Calculated properties

r2SCAN run on (112) Ge1 Li2 Pd4 Si1 surface [P4/mmm] (remark: on (112), C next to Pd, O to Li and Si) finished: activation barrier Ea for dissociative adsorption of CO2(g) calculated with the r2SCAN functional = 0.06 eV, Ea(CO2* dissociation, r2SCAN) = 0.59 eV, r2SCAN saddle-point energy for CO2 dissociation = 0.06 eV
r2SCAN run on (01-12) O2 Pt1 Sc1 surface [R-3m] finished: surface formation energy = 0.9 J m-2
r2SCAN run on (111) Ti2Ni-type Hf2Co surface, spin-paired calculation finished: surface formation energy = 2.0 J m-2
PBEsol run on ZrSiO4 [Ia-3d] finished: shear modulus μ = 76 GPa, elastic modulus = 199 GPa; vs expt.: ZrSiO4 (I41/amd): shear modulus 109.3 GPa (single crystal, 295 K, Voigt-Reuss-Hill average of measured adiabatic elastic constants); ZrSiO4 (zircon, I41/amd): Young's modulus 207 GPa (ceramic, sintered, 5-15% porosity)
r²SCAN+U+rVV10 run on N4 Ni1 O6 [Pc] finished: enthalpy of formation = -0.5 eV atom⁻¹
r2SCAN run on As1 O5 Ta1 [C2/c] finished: atomic volume = 14 A^3/atom
r²SCAN+U run on NdCuO3 [Pnma] finished: ρ_calc = 6.92 g/cc, formation energy ΔEcp relative to the most competing phases = 50 meV atom⁻¹
PBEsol run on As2 Ge1 Rh6 Si1 [Amm2] finished: enthalpy of formation = -0.6 eV atom⁻¹